Crystal & Space group & System & observed & Functional & Calculated bandgap energy [eV] \\
\hline
willemite-II Si3N4 & - & - & Si3N4 (amorphous): band gap = 5.0 eV (298 K) & rev-vdW-DF2 & 4.04 \\
ordered WS0.75Se1.25 & P3m1 & - & - & r²SCAN+D3(BJ) & 0.80 \\
WSSe & P-6m2 & +4.5% biaxial strain in the (0001) plane, other dimensions held & WSSe (P3m1): optical gap = 1.84 eV (film, 1 layer, photoluminescence band centre) & PBE0@PBE & 1.22 \\
AlLuO3 & P3m1 & - & - & MS2 & 2.89 \\
PbSnTe2 & Pmma & -1% biaxial strain in the (001) plane & - & DFT-r2SCAN & 0.00 \\
ordered Ge0.5Si0.5O2 & Cmmm & +1% biaxial strain in the (001) plane & - & DFT (LDA) & 2.78 \\
TiCo & P-6m2 & - & TiCo (Pm-3m): band gap = 0 eV (a metal, no gap) & SCAN & 0.00 \\
B3 BeSe & - & +3% shear strain between [110] and [001] & unstrained BeSe (F-43m): band gap = 4.2 eV & GW (G₀W₀@PBE) & 3.60 \\
AsF5 & I4/m & +1.6% biaxial strain in the (001) plane, other dimensions held & - & PBE0@PBE & 6.87 \\
rock-salt NaF & Fm-3m & at 2 GPa & NaF (NaCl structure, Fm-3m) at ambient pressure: band gap = 11.6 eV & PBE+D3 & 6.85 \\
PtSe2 & - & atomically thin sheet & - & DFT-HSE06 & 1.94 \\
In2Ga4Se3S3 & - & atomically thin sheet, +3% uniaxial strain along a shortest lattice vector & - & DFT-PBEsol & 1.70 \\